Calculated properties

DFT (PBEsol) gives InAlP2 (P-4m2) (-1% biaxial strain in the (001) plane) an average volume per atom of 22.6 Å3/atom.
PET-MAD-S 1.6 (machine-learned potential) predicts that CrMoN<sub>2</sub> (P-3m1) (+1.5% (0001) biaxial strain) has an average volume per atom of 9.2 Å3/atom.
vdW-DF-C09 gives SnPbO<sub>2</sub> (Cmc2<sub>1</sub>) (+1.5% (001) biaxial strain) an average volume per atom of 17.7 Å3/atom.
DFT (PBE) predicts that cubic strontium titanium trioxide (uniaxial [110] strain of -1%) has an average volume per atom of 12.2 Å3/atom. Experimentally, unstrained SrTiO3 (Pm-3m) has a volume of 11.91 Å³/atom (diffraction).
DFT (PBEsol) gives Cd4SSeTe2 (P3m1) (-1% uniaxial strain along [0001]) an average volume per atom of 30.1 Å3/atom.
DFT (PBEsol) predicts that TiSiC<sub>2</sub> (P3m1) (+3% (0001) biaxial strain) has an average volume per atom of 12.1 Å3/atom.
r2SCAN meta-GGA predicts that α-trigermanium tetranitride (-1.6% (0001) biaxial strain) has an average volume per atom of 12.1 Å3/atom.
MACE-MPA-0 (machine-learned potential) predicts that rock-salt silver monochloride (Fm-3m) (-3% (111) biaxial strain) has an average volume per atom of 21.9 Å3/atom. In experiments on unstrained AgCl (Fm-3m), the volume is 21.33 Å³/atom (diffraction).